Computed values

Crystal; Space group; System; Theory; Result; lab value
Ru5Ge; Cmmm, orthorhombic; -; DFT-r2SCAN; "lattice parameter a 3.776 Å; lattice parameter b 11.60 Å; unit-cell parameter c 3.787 Å; calculated density 11.57 g/cm^3; mean nearest-neighbour distance 2.609 Å; shortest center-to-vertex distance in the Ge coordination polyhedron 2.674 Å"; -
CuAl2-type dimolybdenum boride; -; -0.5% biaxial strain in the (001) plane; DFT-r2SCAN; "lattice parameter a 5.519 Å; unit-cell parameter c 4.774 Å; calculated density 9.261 g/cm^3; mean nearest-neighbour distance 2.372 Å; shortest center-to-vertex distance in the Mo coordination polyhedron 2.372 Å; maximum first-shell bond length around molybdenum 3.034 Å"; unstrained Mo2B (CuAl2 type, I4/mcm): a = 5.543, c = 4.735 Å, density 9.31 g/cm³ (X-ray density)
Sn2RhNiLa; P4/nmm, tetragonal; -; DFT-r2SCAN; "lattice parameter a 4.453 Å; unit-cell parameter c 10.54 Å; calculated density 8.549 g/cm^3; mean nearest-neighbour distance 2.731 Å; shortest center-to-vertex distance in the Sn coordination polyhedron 2.524 Å; maximum first-shell bond length around tin 2.641 Å"; -
Pb3SnS4; Pmm2; -1.2% uniaxial strain along [010]; rev-vdW-DF2; "lattice parameter a 4.135 Å; lattice parameter b 8.427 Å; unit-cell parameter c 5.966 Å; calculated density 6.938 g/cm^3; mean nearest-neighbour distance 2.880 Å; shortest center-to-vertex distance in the Sn coordination polyhedron 2.731 Å"; -
InPt6Pd2; Imm2, orthorhombic; +1.5% biaxial strain in the (100) plane; DFT-r2SCAN; "lattice parameter a 3.847 Å; lattice parameter b 8.558 Å; unit-cell parameter c 8.570 Å; calculated density 17.63 g/cm^3; mean nearest-neighbour distance 2.776 Å; shortest center-to-vertex distance in the In coordination polyhedron 2.778 Å"; -
RuN2 (ruthenium dinitride); Pnnm, orthorhombic; -; DFT-r2SCAN; "lattice parameter a 4.070 Å; lattice parameter b 4.892 Å; unit-cell parameter c 2.712 Å; calculated density 7.941 g/cm^3; mean nearest-neighbour distance 1.578 Å"; a = 4.073, b = 4.888, c = 2.707 Å (on the paper's own axes)
LaNiO3; Imma; -; DFT-r2SCAN; "lattice parameter a 5.379 Å; lattice parameter b 7.577 Å; unit-cell parameter c 5.458 Å; calculated density 7.334 g/cm^3; mean nearest-neighbour distance 2.026 Å; shortest center-to-vertex distance in the Ni coordination polyhedron 1.917 Å"; LaNiO3 (perovskite, R-3c): density 7.212 g/cm³ (from unit-cell volume)
Ni2Se3; R-3, rhombohedral; -; DFT-r2SCAN; "lattice parameter a 6.200 Å; unit-cell parameter c 15.63 Å; calculated density 6.785 g/cm^3; mean nearest-neighbour distance 2.406 Å; shortest center-to-vertex distance in the Se coordination polyhedron 2.399 Å; maximum first-shell bond length around selenium 2.459 Å"; -
C22H12S4; P-1, triclinic; at 1 GPa; HSE06+D3; "lattice parameter a 5.843 Å; lattice parameter b 7.673 Å; unit-cell parameter c 17.97 Å; calculated density 1.691 g/cm^3; mean nearest-neighbour distance 1.229 Å; shortest center-to-vertex distance in the S coordination polyhedron 1.728 Å"; C22H12S4 (P-1): a = 5.929, b = 7.85, c = 18.07 Å (single crystal, 93.2 K, single-crystal X-ray diffraction, on the paper's own axes)
AgRbCs2F6; Fm-3m, cubic; -; DFT-PBEsol; "lattice parameter a 9.345 Å; calculated density 4.664 g/cm^3; mean nearest-neighbour distance 2.381 Å"; -
Mo3Ti; Fm-3m, cubic; -; DFT-r2SCAN; "lattice parameter a 6.297 Å; calculated density 8.932 g/cm^3; mean nearest-neighbour distance 2.727 Å; shortest center-to-vertex distance in the Ti coordination polyhedron 2.727 Å; maximum first-shell bond length around titanium 2.727 Å"; -
Sc8TeS3; I4mm, tetragonal; -; DFT-r2SCAN; "lattice parameter a 5.357 Å; unit-cell parameter c 18.30 Å; calculated density 3.690 g/cm^3; mean nearest-neighbour distance 2.664 Å"; -
C3H9ClSi; P21/m; +2% biaxial strain in the (100) plane; HSE06+D3; "lattice parameter a 6.208 Å; lattice parameter b 7.773 Å; unit-cell parameter c 6.691 Å; calculated density 1.118 g/cm^3; mean nearest-neighbour distance 1.218 Å; shortest center-to-vertex distance in the Cl coordination polyhedron 2.100 Å"; C3H9ClSi (P21/m): a = 6.292, b = 7.735, c = 6.745 Å (single crystal, 157 K, single-crystal X-ray diffraction, on the paper's own axes)
Ga2Te5 (digallium pentatelluride); I4/m, tetragonal; -; DFT-HSE06; "lattice parameter a 8.106 Å; unit-cell parameter c 6.918 Å; calculated density 5.680 g/cm^3; mean nearest-neighbour distance 2.700 Å; shortest center-to-vertex distance in the Te coordination polyhedron 2.648 Å; maximum first-shell bond length around tellurium 3.011 Å"; a = 7.913, c = 6.848 Å (tetragonal), density 5.85 g/cm³ (tetragonal, single crystal, directly measured density)
CuBaTeF; P4/nmm, tetragonal; -; DFT-PBEsol; "lattice parameter a 4.363 Å; unit-cell parameter c 9.261 Å; calculated density 6.547 g/cm^3; mean nearest-neighbour distance 2.637 Å"; a = 4.43, c = 9.371 Å (cell quoted from ICSD entry 245624)
CoMgK2H6; P-3m1, trigonal; -; DFT-r2SCAN; "lattice parameter a 5.770 Å; unit-cell parameter c 4.820 Å; calculated density 2.001 g/cm^3; mean nearest-neighbour distance 1.868 Å; shortest center-to-vertex distance in the K coordination polyhedron 2.719 Å; maximum first-shell bond length around potassium 2.906 Å"; -